Measurements on MgWO4 (P2/c) find a band gap of 4.95 eV (77 K, excitation threshold of thermally stimulated luminescence). Calculations on wolframite-type MgWO4 with mBJ yield a calculated band gap of 4.56 eV.
With r2SCAN+SOC, we obtain for LaRh2Si2N [I4/mmm] ((100) biaxial strain, ε = +3%) a calculated band gap of 0.00 eV.
With CAM-B3LYP, we obtain for CaS3 [P-421m] a calculated band gap of 5.79 eV.
In experiments on unstrained SnS (Pnma), the band gap is 1.06 eV (single crystal, XPS and inverse photoemission). With HSE, we obtain for alpha-SnS ((010) biaxial strain, ε = +1.2%) a calculated band gap of 1.40 eV.
Calculations on Cs2LiAlCl6 [Fm-3m] with GW (G0W0@HSE06) yield a calculated band gap of 7.05 eV.
With v2-sregTM, we obtain for ZrOSe [P4/nmm] (on the lattice of ZrOS) a calculated band gap of 0.46 eV.
With HSE, we obtain for Be2Zn [Fd-3m] a calculated band gap of 0.00 eV.
With HISS+SOC, we obtain for Pb5ZnSe6 [C2/m] (on the lattice of Pb5CdSe6) a calculated band gap of 0.94 eV.
With r2SCAN+rVV10, we obtain for LaCoCu2 [R3m] a calculated band gap of 0.00 eV.
Calculations on Cd4SbAsCl2 [I-4] with r2SCAN0 yield a calculated band gap of 2.01 eV.
With WC, we obtain for TiTa2Nb3 [P4/mmm] (ε_[110] = -1.5%, uniaxial) a calculated band gap of 0.00 eV.
With HSE12, we obtain for ordered Ta0.75Nb0.25CoGe [P-43m] a calculated band gap of 1.96 eV.
Calculations on Ca6Se3S2 [C2/m] with SCAN0 yield a calculated band gap of 1.68 eV.
Calculations on ordered Sn3.5Si2.5C [R3m] with HISS yield a calculated band gap of 0.00 eV.
With r²SCAN, we obtain for NaCdPO4 [I-4] a calculated band gap of 3.72 eV.
With GGA-PBEsol, we obtain for SrMgSn [Pnma] a calculated band gap of 0.00 eV.
Experimentally, Cu2O (Pn-3m) has a band gap of 2.2 eV (0 K). Calculations on cuprite Cu2O with PBE0 yield a calculated band gap of 2.84 eV.
Calculations on Cu2ZnSnS3Se [P1] with r2SCANh yield a calculated band gap of 1.02 eV.
With TASK, we obtain for AuAs [Imma] a calculated band gap of 0.00 eV.
Calculations on NaSr2AcTe4 [P2/m] with DSH yield a calculated band gap of 2.30 eV.
Calculations on RhAg4 [I4/m] (ε_[001] = +2.4%, uniaxial) with HISS yield a calculated band gap of 0.00 eV.
With HSEsol+SOC, we obtain for Ag2HgSiSTe3 [Cm] a calculated band gap of 1.00 eV.
With HSE, we obtain for PtHg5 [Cmmm] (remark: doubtful: it relaxed to a cell whose proportions differ from the given one's by over 8%) a calculated band gap of 0.00 eV.
With HSEsol, we obtain for PtNi5 [Cmmm] a calculated band gap of 0.00 eV.
With HSEsol, we obtain for Ga4Al3N3Sb4 [R3m] a calculated band gap of 0.00 eV.
Calculations on ScAgSSe [Cm] ((010) biaxial strain, ε = -1%) with optPBE-vdW yield a calculated band gap of 0.85 eV.
With revTPSS, we obtain for SrNiSeO6 [P312] (pressurized to 4 GPa) a calculated band gap of 1.34 eV.
Calculations on Pt3Zn [Cmmm] with HSE yield a calculated band gap of 0.00 eV.
With GGA-PBEsol, we obtain for BaInGe [Pnma] a calculated band gap of 0.00 eV.
With HSE, we obtain for LiMg3Zn6Al2 [R3m] a calculated band gap of 0.00 eV.
In experiments on V2CGe (MAX phase, P63/mmc) at ambient pressure, the band gap is 0 eV (a metal, no gap). With revTPSS, we obtain for V2CGe [P63/mmc] (at 9 GPa) a calculated band gap of 0.00 eV.
Calculations on HgZn3Se2Te2 [P3m1] (+3% uniaxial strain along [11-20]) with N12 yield a calculated band gap of 0.00 eV.